Calculated properties

According to DFT (LDA), ZrSn2GeO8 (No. 82) has an electron effective mass m* of 0.29 m_e. At the PET-MAD-S 1.6 (machine-learned potential) level, a neutral monovacancy (Vac_V) in body-centered cubic vanadium (32-atom cell, chemical potentials of the pure elements) shows an energy of formation of 2.62 eV. In experiments on V (bcc, Im-3m), the vacancy formation energy is 2.1 eV. At the DFT-r2SCAN level, Al substituting for Ge (site 2 of 3) in Ti4Ge3Si5 (C2) (1 in 9) shows an energy of substitution of -0.02 eV. According to WC, a zirconium-on-titanium substitution (ZrTi) in Ti2CN (No. 166) (with 12.5% zirconium) has a density of states N(E) averaged over approximately E_F ± 0.4 eV of 0.322 states/eV per atom. According to DFT-HSE06, zirconium germanate (No. 119) has a theoretical E_g of 4.80 eV. According to DFT-PBEsol, the (10-10) surface of CoNiSi4 (R-3m) (5.4 Å film) has a density of states N(E) averaged over approximately E_F ± 0.2 eV of 0.462 states/eV per atom. At the rVV10 level, chromium thiophosphate (No. 12) shows a maximum site-projected spin moment of 2.593 μ_B. Experimentally, it has an ordered moment of 2.8 μB (for Cr, give or take 0.1, at 3 K, by neutron diffraction, on a powder). According to DFT-PBEsol, Al2PAs (R3m) has an a-axis length of 3.943 angstrom and a unit-cell parameter c of 38.61 angstrom.